crystal; space group; system; functional; remark; result; measured
Ce2HfO6; P-3m1; -3% uniaxial strain along [0001]; PBEsol; doubtful: the result may have an error that comes from the set-up or the analysis; average electron effective mass 4.69 m_e; -
tetragonal Ca3In2O6; I4/mmm; P = 3 GPa; RS-DDH; -; "theoretical min. direct gap 4.225 eV; median photon energy hν for optical transitions 9.978 eV"; -
monoclinic LaPt4CuGa2; C2/m; (001)-plane biaxial strain: +0.75%; r2SCAN; -; "a-axis lattice constant 7.430 Å; cell parameter along the b axis 4.286 Å; length of lattice vector c 9.175 Å; ρ 13.25 g/cm^3; mean NN distance 2.627 Å; shortest bond length from La to its first coordination sphere 3.126 Å"; -
orthorhombic CaZnO2; Pmmn; -; PET-OMAD-S (machine-learned potential); -; average volume per atom 11.5 A^3/atom; -
trigonal Zr3NbGa2C2; P3m1; -; r2SCAN; -; average DOS within approximately ±0.4 eV of the Fermi level 0.339 states/eV per atom; -
tetragonal MnRh2Al4; P4/mmm; -; vdW-DF2; -; theoretical electronic band gap 0.00 eV; -
hexagonal TiPt2CoGe2; P-6m2; P = 3 GPa; r2SCAN; -; "average DOS within approximately ±0.2 eV of the Fermi level 0.609 states/eV per atom; DOS spin polarization near EF -12.73 %; highest spin magnetic moment among all atomic sites 1.600 μ_B"; -
Cr4Al11; P-1; at 12 GPa; r2SCAN; doubtful: the cells may differ in a second way, such as a distortion that only some of them made, so their differences needn't come from the stated change; "maximum first-shell bond length around chromium 2.818 Å; volume change -9.464 %"; -
L10 FeNi; P4/mmm; -1.2% uniaxial deformation along [001]; r²SCAN-L; -; theoretical electronic band gap 0.00 eV; -
orthorhombic Sr4Al5Cd; Amm2; -; r2SCAN; -; Debye temperature derived from elastic moduli 277.9 K; -
triclinic C12H10Cl2HgN2O4; P-1; P = 2 GPa; HSE06+D3; -; "a-axis lattice constant 3.687 Å; cell parameter along the b axis 6.201 Å; length of lattice vector c 14.24 Å; ρ 2.722 g/cm^3; mean NN distance 1.263 Å; shortest bond length from N to its first coordination sphere 1.323 Å"; C12H10Cl2HgN2O4 (P-1): a = 3.83, b = 6.563, c = 14.583 Å (single crystal, 298 K, single-crystal X-ray diffraction, on the paper's own axes)
cubic MnAg2Sn; Fm-3m; -; optB86b-vdW+SOC; -; "average DOS within approximately ±0.2 eV of the Fermi level 0.366 states/eV per atom; highest spin magnetic moment among all atomic sites 3.883 μ_B; maximum absolute local orbital moment 0.016 μ_B"; -
monoclinic InCuO; P21/m; -; SevenNet-0 (machine-learned potential); doubtful: it relaxed to a cell whose proportions differ from the given one's by over 8%; lowest Γ-point phonon frequency excluding acoustic modes (imaginary reported as negative) -62.33 cm⁻¹; -
tetragonal Ti3Ag2; I4/mmm; -; optB86b-vdW; -; formation energy from the elements -0.02 eV per atom; -
trigonal GePt2S4Se2; P3m1; -; rev-vdW-DF2; -; average DOS within approximately ±0.2 eV of the Fermi level 0.172 states/eV per atom; -
C12H8AgN5O3; C2; at 6 GPa; DD-r²SCANH; -; theoretical min. direct gap 4.121 eV; -
rhombohedral Co4Ag3; R-3m; +1.5% uniaxial deformation along [11-20]; PBEsol+DMFT; -; "largest lasting magnetic moment of any d shell in the paramagnetic regime 1.173 μ_B; maximum instantaneous local moment of a d shell 1.744 μ_B; quasi-particle mass in units of the bare band mass 3.246"; -
rhombohedral SrCaIr3Rh; R-3m; R-3m chemical order, 75% hetero-pairs; r2SCAN; -; "average DOS within approximately ±0.4 eV of the Fermi level 0.898 states/eV per atom; relative energy E_rel (reference: R3m ordering) -1.372 meV atom⁻¹"; -
LaScSi; I4/mmm; -; BEEF-vdW; -; formation energy from the elements -0.61 eV per atom; -
tetragonal BeAg2SnS4; I-42m; -; PET-MAD-S 1.6 (machine-learned potential); -; average volume per atom 21.2 A^3/atom; -
YAuO2; P63/mmc; +1.5% uniaxial strain along [11-20]; PBEsol; without LO-TO splitting; highest optical phonon frequency at Γ 683 cm⁻¹; -
hexagonal YNi4B; P6/mmm; (0001)-plane biaxial strain: -0.5%; PBEsol; -; "average DOS within approximately ±0.4 eV of the Fermi level 0.575 states/eV per atom; strain energy 0.606 meV atom⁻¹; mean in-plane stress σ∥ (positive = tensile) -1.460 GPa"; -
rhombohedral Ag3VSSe3; R3m; -; TASK; doubtful; average electron effective mass 3.39 m_e; -
C12H8N2Te4; P-1; +1% biaxial strain in the (001) plane; r²SCAN+D3(BJ); -; "maximum first-shell bond length around tellurium 2.065 Å; εzz (z normal to the (001) plane) -2.450 %"; -